Simulation summary

crystal, space group, case, functional, remark, average volume per atom [A^3/atom], experimental value
monoclinic Sn4Hg2S3Te3, "Pm, No. 6", -, DFT-HSE06, -, 29.8, -
triclinic Mg3ZnPb2S4Se2, "P1, No. 1", +1.5% isotropic strain within the (001) plane, DFT-PBEsol, -, 26.3, -
monoclinic Ir3AgCu4, "Cm, No. 8", -1% isotropic strain within the (001) plane, DFT-PBEsol, -, 13.1, -
PbZnTe2, P4/mmm, -, DFT-r2SCAN, -, 29.6, -
tetragonal YPd2Bi, "P4/mmm, No. 123", "P4/mmm ordered phase, 33% dissimilar pairs", DFT-r2SCAN, -, 21.3, -
ScMnPt4, F-43m, -, DFT-PBEsol, -, 16.7, -
Co3Pd, P63/mmc, no spin, DFT-r2SCAN, -, 11.3, -
tetragonal Mg8S3Se4Te, "P4/mmm, No. 123", -, DFT-r2SCAN, -, 20.2, -
tetragonal CrAg2, "I4/mmm, No. 139", -, DFT-PBEsol, -, 16.3, -
wolframite-type ZnWO4, -, [001] axis strained uniaxially by -1%, DFT-HSE06, -, 11.1, "unstrained ZnWO4 (P2/c): volume = 11.07 Å³/atom (293 K, diffraction)"
Sc3Li4Si4, Immm, -, DFT-r2SCAN, -, 16.2, -
tetragonal Hf2Ir3CuSi4, "P-4m2, No. 115", -, HSEsol, -, 15.0, -
orthorhombic Ti5CrMn6, "Immm, No. 71", under 2.5 GPa, CHGNet 0.3.0 (machine-learned potential), -, 12.7, -
tetragonal CsBaP, "P4/nmm, No. 129", -, mBEEF, -, 43.6, -
rhombohedral CaLa2SnO6, "R-3, No. 148", -, MACE-MPA-0 (machine-learned potential), -, 14.9, -
tetragonal HfTiIr2Co2Ga2, "P-4m2, No. 115", -, DFT-PBEsol, -, 13.8, -
trigonal Ti4TaCrC4, "P3m1, No. 156", -, DFT-HSE06, doubtful, 12.0, -
rhombohedral MnNi2Al4, "R-3m, No. 166", -, SevenNet-0 (machine-learned potential), -, 13.4, -
AlMn, P4/mmm, +2.4% biaxial strain in the (001) plane, PET-OMat-S (machine-learned potential), not the ground state; doubtful: it relaxed to a cell whose proportions differ from the given one's by over 8%, 13.6, -
hexagonal CrV2WN4, "P-6m2, No. 187", [0001] axis strained uniaxially by +1.5%, PET-OMat-S (machine-learned potential), -, 9.0, -
orthorhombic Y5ScGa2O2, "Amm2, No. 38", -, MACE-MPA-0 (machine-learned potential), -, 20.5, -
trigonal SnSTe, "P3m1, No. 156", -, r2SCAN+rVV10, -, 27.7, -
rock-salt MgS, "Fm-3m, No. 225", -, PET-OMAD-S (machine-learned potential), -, 17.4, volume = 17.61 Å³/atom (diffraction)
Ba2PbBr3I3, P-62c, -, DFT-HSE06, -, 36.0, -